DFT results

Q: What does DFT-PBE give for intermetallic PdHg2Zn (#25) (biaxial ε_∥ = +3%, (001) plane)?
A: The density of states within about 0.2 eV of the Fermi level is 0.340 states/eV per atom and the mean in-plane stress, positive in tension is 1.517 GPa.

Q: What does DFT-PBEsol give for Hf4CN2 (#119)?
A: The density of states within about 0.2 eV of the Fermi level is 0.561 states/eV per atom.

Q: What does DFT-PBEsol give for intermetallic Hf2W (#65)?
A: The density of states within about 0.2 eV of the Fermi level is 1.314 states/eV per atom.

Task: estimate the WC result for Nb2CAl MAX phase.
Answer: density of states within about 0.2 eV of the Fermi level 0.399 states/eV per atom

Q: What does WC give for Ta2HfW2C5 (tantalum hafnium tungsten carbide) (#12)?
A: The density of states within about 0.2 eV of the Fermi level is 0.327 states/eV per atom.

Task: estimate the r2SCAN+rVV10 result for Ru3NiSi4 (ruthenium nickel silicide) (#6) (biaxial ε_∥ = -2.4%, (100) plane).
Answer: density of states within about 0.2 eV of the Fermi level 0.353 states/eV per atom

Task: estimate the DFT-PBE result for SiC (P-6m2).
Answer: density of states within about 0.2 eV of the Fermi level 0.290 states/eV per atom and mean Fermi velocity 10.66 10⁵ m/s

Task: estimate the SCAN result for intermetallic AlCu (#166) (remark: doubtful).
Answer: density of states within about 0.2 eV of the Fermi level 0.279 states/eV per atom and mean Fermi velocity 8.722 10⁵ m/s

Task: estimate the DFT-PBEsol result for β-TiPt.
Answer: density of states within about 0.2 eV of the Fermi level 1.378 states/eV per atom

Q: What does revPBE give for Bi3AlN4 (bismuth aluminum nitride) (#215) (keeping the Y3AlN4 lattice)?
A: The density of states within about 0.2 eV of the Fermi level is 0.447 states/eV per atom.

Task: estimate the DFT-PBEsol result for ordered AlW0.5Mo0.5 (#12) (biaxial ε_∥ = -2%, (001) plane).
Answer: density of states within about 0.2 eV of the Fermi level 0.532 states/eV per atom, mean Fermi velocity 6.674 10⁵ m/s, energy relative to the unstrained cell 16.28 meV/atom and mean in-plane stress, positive in tension -8.602 GPa

Task: estimate the rSCAN result for B2 TaMo (+1.8% shear deformation between [001] and [110]).
Answer: density of states within about 0.2 eV of the Fermi level 0.603 states/eV per atom, mean Fermi velocity 7.723 10⁵ m/s, energy relative to the unstrained cell 0.791 meV/atom and shear stress 0.999 GPa

Q: What does DFT-PBE give for intermetallic GaCu2Zn (#123)?
A: The density of states within about 0.2 eV of the Fermi level is 0.254 states/eV per atom, the mean Fermi velocity is 11.46 10⁵ m/s, the shear modulus (Hill average) is 26.45 GPa, the Young's modulus (Hill average) is 73.36 GPa, the elastic constant C11 is 164.4 GPa and the elastic constant C12 is 54.74 GPa.

Task: estimate the DFT (LDA) result for YNbSe2Te2 (#187).
Answer: density of states within about 0.2 eV of the Fermi level 0.981 states/eV per atom

Q: What does DFT-PBEsol give for Cs2AgInBr6 (cesium silver indium bromide) (#123) (keeping the Cs2AgBiBr6 lattice)?
A: The density of states within about 0.2 eV of the Fermi level is 0.119 states/eV per atom.

Q: What does PW91 give for TaNb2C3 (tantalum niobium carbide) (#71) (uniaxially strained by -1.5% along [001])?
A: The density of states within about 0.2 eV of the Fermi level is 0.339 states/eV per atom.

Task: estimate the LAK result for Na2PbGeS4 (#12).
Answer: density of states within about 0.2 eV of the Fermi level 0.070 states/eV per atom

Q: What does DFT-PBE give for LaMn2Ge2 (lanthanum manganese germanide) (#139) (biaxial ε_∥ = -3%, (001) plane)?
A: The density of states within about 0.2 eV of the Fermi level is 0.655 states/eV per atom, the spin polarisation near the Fermi level is -20.35 %, the largest spin moment on one atom is 2.154 μB, the energy relative to the unstrained cell is 18.42 meV/atom and the mean in-plane stress, positive in tension is -5.174 GPa.
In the lab, unstrained LaMn2Ge2 (I4/mmm) shows an ordered moment of 3 μB (for Mn, 2 K, neutron diffraction).

Task: estimate the DFT-r2SCAN result for HfTa2O6 (hafnium tantalum oxide) (#164) (keeping the HfZr2O6 lattice).
Answer: density of states within about 0.2 eV of the Fermi level 0.469 states/eV per atom

Task: estimate the DFT-r2SCAN result for MnPd2Ge (manganese palladium germanide) (#225) (keeping the MnCo2Ge lattice).
Answer: density of states within about 0.2 eV of the Fermi level 0.362 states/eV per atom, mean Fermi velocity 6.975 10⁵ m/s, spin polarisation near the Fermi level -16.57 % and largest spin moment on one atom 3.625 μB

Q: What does PW91 give for Sr2TiNbO6 (I4/m) (-1% uniaxial strain along [100])?
A: The density of states within about 0.2 eV of the Fermi level is 0.214 states/eV per atom.

Task: estimate the optB88-vdW result for intermetallic Th2Ag (#140).
Answer: density of states within about 0.2 eV of the Fermi level 1.331 states/eV per atom

Q: What does DFT (LDA) give for PbZnTe2 (R-3m)?
A: The density of states within about 0.2 eV of the Fermi level is 0.217 states/eV per atom and the mean Fermi velocity is 6.120 10⁵ m/s.

Task: estimate the DFT-PBE result for intermetallic SrGa2In2 (#44) (ε_biax = -2.4% in the (010) plane, all other strains zero).
Answer: density of states within about 0.2 eV of the Fermi level 0.296 states/eV per atom, energy relative to the unstrained cell 9.522 meV/atom and mean in-plane stress, positive in tension -2.507 GPa

Q: What does DFT-PBEsol give for HfTi2NbN4 (P2/m) (+2.25% shear strain between [100] and [010])?
A: The density of states within about 0.2 eV of the Fermi level is 0.430 states/eV per atom.

Q: What does DFT-PBEsol give for Ta3Ti3C4 (tantalum titanium carbide) (#156)?
A: The density of states within about 0.2 eV of the Fermi level is 0.628 states/eV per atom, the spin polarisation near the Fermi level is 3.55 % and the largest spin moment on one atom is 0.210 μB.

Q: What does PBE+D3(BJ) give for PbAl2GeO6 (#164)?
A: The density of states within about 0.2 eV of the Fermi level is 0.117 states/eV per atom.

Q: What does PW91 give for ordered NiS0.5Se0.5 (#156)?
A: The density of states within about 0.2 eV of the Fermi level is 0.993 states/eV per atom and the mean Fermi velocity is 3.572 10⁵ m/s.

Q: What does DFT-PBE give for AlC6 (aluminum carbide) (#191)?
A: The density of states within about 0.2 eV of the Fermi level is 0.251 states/eV per atom.

Q: What does rSCAN give for WS3 (tungsten sulfide) (#221)?
A: The density of states within about 0.2 eV of the Fermi level is 0.624 states/eV per atom and the mean Fermi velocity is 5.428 10⁵ m/s.

Q: What does DFT-PBE give for MnCoB2 (Pmn21)?
A: The density of states within about 0.2 eV of the Fermi level is 0.462 states/eV per atom, the spin polarisation near the Fermi level is -48.88 % and the largest spin moment on one atom is 2.131 μB.

Q: What does DFT (LDA) give for intermetallic Ti6InPb (#187) (biaxial ε_∥ = -2%, (11-20) plane)?
A: The density of states within about 0.2 eV of the Fermi level is 0.931 states/eV per atom, the energy relative to the unstrained cell is 8.569 meV/atom and the mean in-plane stress, positive in tension is -3.590 GPa.